Computed values

Formula  Symmetry  System  Method  Result  measured
SnPbSTe  Pmn2_1, #31  -3% equibiaxial strain in (010)  rev-vdW-DF2  lattice constant a 4.201 angstrom; b 12.23 angstrom; c lattice constant 4.409 angstrom; mass density 7.118 g/cm³; mean nearest-neighbor separation 2.856 angstrom; shortest center-to-vertex distance in the Pb coordination polyhedron 2.708 angstrom  -
TiCoNiSi6  P3m1, #156  uniaxial [1-100] strain of +2%  DFT (PBEsol)  lattice constant a 3.707 angstrom; c lattice constant 10.71 angstrom; mass density 4.418 g/cm³; mean nearest-neighbor separation 2.315 angstrom; shortest center-to-vertex distance in the Ti coordination polyhedron 2.587 angstrom; distance from Ti to its farthest first-shell neighbor 2.829 angstrom  -
GeSi3O8  C2  +0.8% biaxial strain in the (001) plane  DFT (PBEsol)  lattice constant a 7.172 angstrom; b 7.167 angstrom; c lattice constant 7.018 angstrom; mass density 2.623 g/cm³; mean nearest-neighbor separation 1.633 angstrom; shortest center-to-vertex distance in the Ge coordination polyhedron 1.740 angstrom  -
Fe2CoPt  Amm2, #38  uniaxial [001] strain of +3%  DFT (PBE)  lattice constant a 6.973 angstrom; b 3.837 angstrom; c lattice constant 11.54 angstrom; mass density 11.80 g/cm³; mean nearest-neighbor separation 2.534 angstrom; shortest center-to-vertex distance in the Co coordination polyhedron 2.480 angstrom  -
marcasite-type RuP2  Pnnm, #58  uniaxial [100] strain of +1%  DFT (r2SCAN)  lattice constant a 5.162 angstrom; b 5.887 angstrom; c lattice constant 2.886 angstrom; mass density 6.172 g/cm³; mean nearest-neighbor separation 2.280 angstrom; shortest center-to-vertex distance in the Ru coordination polyhedron 2.358 angstrom  RuP2 (Pnnm): a = 5.117, b = 5.891, c = 2.871 Å (diffraction, on the paper's own axes); unstrained RuP2 (loellingite, Pnnm): density = 6.256 g/cm³ (298 K)
TaSiC2  P3m1, #156  +2% equibiaxial strain in (0001)  DFT (PBEsol)  lattice constant a 3.278 angstrom; c lattice constant 16.07 angstrom; mass density 7.765 g/cm³; mean nearest-neighbor separation 1.967 angstrom; shortest center-to-vertex distance in the C coordination polyhedron 1.875 angstrom; distance from C to its farthest first-shell neighbor 2.124 angstrom  -
Cu2FeSnSe4  Fmm2, #42  -2.4% equibiaxial strain in (100)  DFT (PBE)  lattice constant a 8.322 angstrom; b 7.960 angstrom; c lattice constant 11.08 angstrom; mass density 5.590 g/cm³; mean nearest-neighbor separation 2.427 angstrom; shortest center-to-vertex distance in the Se coordination polyhedron 2.389 angstrom  unstrained Cu2FeSnSe4 (tetragonal, I-42m): density = 5.59 g/cm³ (calculated from X-ray cell)
AgIn  P3m1, #156  -  DFT (PBE)  lattice constant a 3.187 angstrom; c lattice constant 9.964 angstrom; mass density 8.440 g/cm³; mean nearest-neighbor separation 2.969 angstrom  -
Si6C5Ge  Cm  -3% biaxial strain in the (010) plane  DFT (PBEsol)  lattice constant a 16.46 angstrom; b 3.206 angstrom; c lattice constant 5.130 angstrom; mass density 3.696 g/cm³; mean nearest-neighbor separation 1.898 angstrom; shortest center-to-vertex distance in the Si coordination polyhedron 1.825 angstrom  -
Ti3V2CN4  R3m, #160  under 3 GPa pressure  DFT (PBEsol)  lattice constant a 2.937 angstrom; c lattice constant 35.96 angstrom; mass density 5.814 g/cm³; mean nearest-neighbor separation 2.065 angstrom; shortest center-to-vertex distance in the N coordination polyhedron 2.046 angstrom; distance from N to its farthest first-shell neighbor 2.106 angstrom  -
Ta2O5  Pmmn, #59  +0.75% equibiaxial strain in (010)  DFT (PBE)  lattice constant a 3.899 angstrom; b 13.04 angstrom; c lattice constant 3.934 angstrom; mass density 7.335 g/cm³; mean nearest-neighbor separation 1.915 angstrom; shortest center-to-vertex distance in the Ta coordination polyhedron 1.864 angstrom  unstrained Ta2O5 (phase not stated): density = 8.2 g/cm³ (given as specific gravity)
Sr2ZnTeO6  C2/m, #12  +0.75% equibiaxial strain in (001)  DFT (PBEsol)  lattice constant a 9.775 angstrom; b 5.647 angstrom; c lattice constant 5.672 angstrom; mass density 6.077 g/cm³; mean nearest-neighbor separation 2.069 angstrom; shortest center-to-vertex distance in the Sr coordination polyhedron 2.505 angstrom  Sr2ZnTeO6 (C2/m): b = 5.62 Å (room-temperature powder XRD, on the paper's own axes)